Calculated properties

r²SCAN predicts that PbNbSrBaO6 (space group No. 47) has a heat of formation of -2.61 eV/atom.

PET-OMat-S (machine-learned potential) predicts that Ta2Si3C5 (space group No. 160) has a C44 of 61.37 GPa, a ν_H of 0.278, an isotropic aggregate V_P of 6.880 km s⁻¹, a shear sound speed (polycrystalline) of 3.814 km s⁻¹ and a Debye characteristic temperature from elastic data of 552.8 K.

GLLB-SC predicts that ordered SnS1.25Se0.75 (space group No. 156) (+3% (0001) biaxial strain) has a CBM effective mass of 0.37 m_e.

PET-MAD-S 1.6 (machine-learned potential) predicts that PbCdPF (space group No. 187) has a heat of formation of -0.76 eV/atom.

LDA predicts that Hg5S3Se2 (space group R3m) has a heat of formation of -0.30 eV/atom.

When BN (hexagonal, P63/mmc) is measured, the highest zone-centre phonon is 1370 cm⁻¹ (Lorentz oscillator parameters from literature infrared data). LDA predicts that w-BN (space group P63mc) (remark: without LO-TO splitting) has a highest-frequency Γ mode without LO–TO splitting of 1135 cm⁻¹.

rigid-ion Morse (force field) gives strontium zirconium tin oxide (Sr2ZrSnO6) (space group No. 87) (+1.5% (100) biaxial strain) a mean atomic volume of 14.0 Å^3/atom.

In experiments on NaInBr4 (P212121), the volume is 32.80 Å³/atom (diffraction). PBE+D3(BJ) gives sodium indium bromide (NaInBr4) (space group No. 156) a mean atomic volume of 27.6 Å^3/atom.

GGA-PBE gives silver zirconium sulfide (AgZrS2) (space group No. 160) (constrained to the LiZrS2 lattice) a calculated VBM–CBM gap of 0.00 eV.

PET-OMat-S (machine-learned potential) gives SnSi3CGe3 (space group No. 38) (+2% uniaxial deformation along [010]) a mean atomic volume of 19.3 Å^3/atom.

Stillinger-Weber (force field) gives cadmium mercury telluride (CdHg2Te3) (space group No. 156) a frequency of the lowest Γ-point optical mode (negative values denote imaginary frequencies) of 33.35 cm⁻¹.

In the lab, AlGaO3 (alloy, R-3c) shows a band gap of 6.45 eV (film, XPS energy-loss onset). GW (G0W0@PBE) gives aluminum gallium oxide (AlGaO3) (space group No. 161) a calculated VBM–CBM gap of 6.16 eV.